Calculated properties

With PBEsol, we obtain for SrHfAu₂Ga₂ in P6̄m2, hexagonal a calculated VBM–CBM gap of 0.00 eV.

Calculations on NaIrTe₂ in P3̄m1, trigonal with HSE06 yield a calculated VBM–CBM gap of 1.18 eV.

Calculations on solid hydrogen peroxide (HO) (+0.8% biaxial strain in the (110) plane) with r²SCAN+D3(BJ) yield a calculated VBM–CBM gap of 5.46 eV.

Calculations on Zr3CN in R32 with MS-B86bl yield a calculated VBM–CBM gap of 0.00 eV.

With HSE06, we obtain for Ta₃Pd₂ in I4/mmm, tetragonal (+2% biaxial strain in the (001) plane, other dimensions held) a calculated VBM–CBM gap of 0.00 eV.

With r²SCAN+SOC, we obtain for B19 VPt (+0.8% uniaxial strain along [010]) a calculated VBM–CBM gap of 0.00 eV.

With HSE06, we obtain for Pb₂CuO₂F₂ in I4/mmm, tetragonal a calculated VBM–CBM gap of 0.00 eV.

Calculations on Rh₇Pt in Fm3̄m, cubic with HSE06 yield a calculated VBM–CBM gap of 0.00 eV.

With PBEsol+U, we obtain for Sc2TiO in P63/mmc a calculated VBM–CBM gap of 0.00 eV.

With HSE06, we obtain for Y₂PdGa in Amm2, orthorhombic a calculated VBM–CBM gap of 0.00 eV.

With rVV10, we obtain for SnPb₂O₄ in P1, triclinic a calculated VBM–CBM gap of 1.78 eV.

With LDA, we obtain for Ta₂AlCo₅ in C222, orthorhombic (+2.4% uniaxial strain along [100], other dimensions held) a calculated VBM–CBM gap of 0.00 eV.

With SCAN, we obtain for Hf2MoCu in Fm-3m (on the lattice of Hf2MoPd) a calculated VBM–CBM gap of 0.00 eV.

Calculations on Cs₂CaCd₂Te₄ in C2/m, monoclinic with DD-PBE0 yield a calculated VBM–CBM gap of 2.60 eV.

With HSE06, we obtain for Ga₂SSe₂ in Imm2, orthorhombic a calculated VBM–CBM gap of 2.43 eV.

Calculations on B₄Sb₃As in P4̄3m, cubic with GLLB-SC yield a calculated VBM–CBM gap of 1.19 eV.

Experiment gives unstrained InSe (phase not stated) a band gap of 1.3 eV (300 K). Calculations on InSe in Pnnm, orthorhombic (on the lattice of InS) with HSE06 yield a calculated VBM–CBM gap of 1.74 eV.

In experiments on CaTe (Fm-3m) at ambient pressure, the optical gap is 4.1 eV. Calculations on rock salt CaTe in Fm3̄m, cubic (at 1.5 GPa) with HISS yield a calculated VBM–CBM gap of 2.57 eV.

With MVS, we obtain for Cs₂AuF in Cmcm, orthorhombic (remark: doubtful: the gap is so narrow that the bands may be crossed or inverted) a calculated VBM–CBM gap of 0.04 eV.

Calculations on Hf₂ZrAl₆ in P6/mmm, hexagonal with LDA yield a calculated VBM–CBM gap of 0.00 eV.

Calculations on SnSi₃ in Cmcm, orthorhombic with HSE06 yield a calculated VBM–CBM gap of 0.00 eV.

With evGW0@PBEsol, we obtain for Ca₂MgSe₃ in P3̄m1, trigonal (on the lattice of Ca2MgS3) a calculated VBM–CBM gap of 3.40 eV.

With M06-SX, we obtain for MgHgSe2 in Pmn21 a calculated VBM–CBM gap of 1.49 eV.

With PBEsol, we obtain for Sr2MgAg in R3m a calculated VBM–CBM gap of 0.00 eV.

With GLLB-SC, we obtain for SrCaSSe in R3m, rhombohedral a calculated VBM–CBM gap of 4.43 eV.

Calculations on ZrTa₅Al₃C₃ in Cm, monoclinic with PBEsol yield a calculated VBM–CBM gap of 0.00 eV.

Calculations on SbFeO3 in Pm with BLYP (remark: not the ground state; doubtful: the gap is so narrow that the bands may be crossed or inverted) yield a calculated VBM–CBM gap of 0.10 eV.

Calculations on LiAg₂Si in Fm3̄m, cubic with PBEsol yield a calculated VBM–CBM gap of 0.00 eV.

In the lab, unstrained GaAs (zincblende, F-43m) shows a band gap of 1.43 eV. With HSE06, we obtain for GaAs in P6₃/mmc, hexagonal (on the lattice of AlAs) a calculated VBM–CBM gap of 0.00 eV.

With r²SCAN, we obtain for scheelite-type BaWO₄ in I4₁/a, tetragonal (+3.6% shear strain between [110] and [001]) a calculated VBM–CBM gap of 5.25 eV.

With HSE06, we obtain for YGa₂AlAs₄ in I4̄2m, tetragonal a calculated VBM–CBM gap of 1.46 eV.

With TM, we obtain for LuMo₅ in P4/mmm, tetragonal a calculated VBM–CBM gap of 0.00 eV.